## Mn₃Sn in P6₃/mmc
LDA results
density of states within about 0.2 eV of the Fermi energy: 1.508 states/eV per atom
spin polarisation of the electronic states near the Fermi level: 57.11 %
maximum site-projected spin moment: 1.413 μB
lab value: ordered moment 3 μB (for Mn, by neutron diffraction)

## PtAuAg₂ in R-3m
r2SCAN results
density of states within about 0.2 eV of the Fermi energy: 0.329 states/eV per atom
average electron speed at the Fermi level: 10.04 10⁵ m/s